Computed values

compound  space group  case  method  remark  result  measured
Nb4Mo8IrRh3  Cm  -  r2SCAN  -  DOS near E_F (about ±0.4 eV) 1.028 states/eV per atom  -
triclinic C7H6BrN3O4S2  P1, triclinic  -  HSE06+D3(BJ)  -  computed lowest direct bandgap 4.553 eV  -
rhombohedral Pb3ZnSe4  R-3m, rhombohedral  -  PET-OMAD-S (machine-learned potential)  -  mean atomic volume 26 Å^3/atom  -
tetragonal ordered HgS0.4Te0.6  I-4m2, tetragonal  shear strain of +2.25% between the [001] and [110] directions  r2SCAN  -  average nearest-neighbor distance ⟨d_NN⟩ 2.677 Å; min. Te–1NN distance 2.797 Å; first-shell Te bond distance (max.) 2.843 Å  -
SrBi2O4  C2/m  -  vdW-DF2  doubtful: it includes the strain energy of another functional's geometry  formation energy -1.9 eV per atom  -
trigonal Mg3Zn3Se5Te  P3m1, trigonal  -  PBEsol  -  mean atomic volume 25 Å^3/atom  -
tetragonal Co4Rh5Zn  P4/mmm, tetragonal  -  PET-OMat-S (machine-learned potential)  -  mean atomic volume 13 Å^3/atom  -
orthorhombic Li2CdSiSe2Te2  Fmm2, orthorhombic  -  SG4  -  modulus of rigidity (Hill average) 11.54 GPa; VRH Young's modulus 30.89 GPa; VRH Poisson's ratio 0.339; polycrystalline longitudinal sound velocity 3.251 km/s; transverse acoustic velocity v_T in polycrystalline form 1.606 km/s  -
cubic MoPt3  Pm-3m, cubic  biaxially strained by +0.75% in the (001) plane  PBEsol  -  DOS near E_F (about ±0.2 eV) 1.113 states/eV per atom; Fermi velocity averaged over the Fermi surface 3.013 10⁵ m/s; spin polarization P close to the Fermi level 17.14 %; largest local spin magnetic moment μ_spin 1.244 μ_B; strain-induced change in total energy 1.643 meV atom⁻¹; mean in-plane normal stress in the tension-positive convention 2.529 GPa  -
tetragonal La3Cu2  I4/mmm, tetragonal  -  HSE06  -  mean atomic volume 28 Å^3/atom  -
tetragonal AgAlGeS4  I-4, tetragonal  uniaxial [001] strain of +1%  HSE06+BSE  -  E_B of the lowest-lying direct exciton 0.440 eV; reflectance (589 nm) 19.64 %; index of refraction n for 589 nm light 2.592  -
monoclinic Nb2MoWSe8  Pm, monoclinic  biaxially strained by -1% in the (001) plane  rev-vdW-DF2  -  DOS near E_F (about ±0.4 eV) 0.435 states/eV per atom; strain-induced change in total energy 2.847 meV atom⁻¹; mean in-plane normal stress in the tension-positive convention -2.031 GPa  -
tetragonal WPt4  I4/m, tetragonal  -  PBEsol  -  DOS near E_F (about ±0.2 eV) 0.847 states/eV per atom  -
orthorhombic BaAg2Pd  Cmcm, orthorhombic  biaxially strained by +0.8% in the (100) plane  r2SCAN  -  mean atomic volume 25 Å^3/atom  -
monoclinic PbBe2ZnSe4  Pm, monoclinic  -  r2SCAN  -  conduction-band effective mass 0.50 m₀  -
tetragonal Sn2SiGeO8  I-4m2, tetragonal  -  DSH  -  computed lowest direct bandgap 4.721 eV  -
Sr3Al2SnGe  Imm2  -  BEEF-vdW  doubtful: it includes the strain energy of another functional's geometry  formation energy -0.5 eV per atom  -
trigonal W2Re2Se5Te3  P3m1, trigonal  -  r2SCAN+D3(BJ)  -  DOS near E_F (about ±0.4 eV) 0.370 states/eV per atom; spin polarization P close to the Fermi level 29.62 %; largest local spin magnetic moment μ_spin 0.816 μ_B  -
hexagonal CaAuP  P-6m2, hexagonal  -  HSE06  doubtful: it includes the strain energy of another functional's geometry  formation energy -0.9 eV per atom  -
tetragonal TiSi  P4/mmm, tetragonal  -  SG4  doubtful  Fermi velocity averaged over the Fermi surface 4.935 10⁵ m/s  -
tetragonal FeCo5Cd2  I4/mmm, tetragonal  -  MACE-MPA-0 (machine-learned potential)  -  elastic stiffness constant C44 97.41 GPa; VRH Poisson's ratio 0.325; polycrystalline longitudinal sound velocity 5.065 km/s; transverse acoustic velocity v_T in polycrystalline form 2.579 km/s; Debye temperature (elastic) 361.3 K  -
B11 TiAu  -  biaxially strained by +3% in the (110) plane  r2SCAN  -  cell parameter a 3.345 Å; lattice parameter c 6.273 Å; crystallographic density D_x 11.60 g/cm^3; average nearest-neighbor distance ⟨d_NN⟩ 2.699 Å; min. Ti–1NN distance 2.699 Å; first-shell Ti bond distance (max.) 3.345 Å  unstrained TiAu (TiCu type (B11), P4/nmm): a = 3.33 Å (room-temperature phase)
tetragonal CoNi2Zn  P4/mmm, tetragonal  -  PBEsol  -  orbital contribution to the magnetic moment of the most magnetic element 0.081 μ_B  -
monoclinic Sb2O3  P21/m, monoclinic  -  MN12-SX  -  computed lowest direct bandgap 3.996 eV  Sb2O3 (orthorhombic, Pccn): optical gap = 3.3 eV
Ti3Al  P63/mmc  -1% biaxial strain in the (11-20) plane  EAM (force field)  -  mean atomic volume 17 Å^3/atom  unstrained Ti3Al (P63/mmc): volume = 16.72 Å³/atom (300 K, diffraction)
Na2AgTl3S6  C2/m  -  HSE06  -  min. Na–1NN distance 2.841 Å; first-shell Na bond distance (max.) 2.938 Å  -
Co2WSi3  P-4m2  -  r2SCAN  -  mean atomic volume 13 Å^3/atom  -
orthorhombic CaCu4P2  Cmmm, orthorhombic  -  PBEsol  -  DOS near E_F (about ±0.2 eV) 0.274 states/eV per atom  -
YScCO  R-3m  -  r2SCAN  -  harmonic mean of the directional hole effective masses 0.658 m₀; modulus of rigidity (Hill average) 74.14 GPa; VRH Young's modulus 189.2 GPa; elastic stiffness constant C11 246.5 GPa; elastic stiffness constant C12 76.05 GPa  -
tetragonal Lu2ZnSi  P4/mmm, tetragonal  -  rVV10+U  -  Fermi velocity averaged over the Fermi surface 4.655 10⁵ m/s  -
trigonal InAl5P2As4  P3m1, trigonal  biaxially strained by -1.5% in the (0001) plane  r2SCAN+D3(BJ)  -  computed VBM–CBM gap 0.8 eV  -
Co2Ni3Pt3Al4  Pm  -  PBEsol  -  DOS near E_F (about ±0.4 eV) 0.796 states/eV per atom; spin polarization P close to the Fermi level -22.83 %; largest local spin magnetic moment μ_spin 0.974 μ_B  -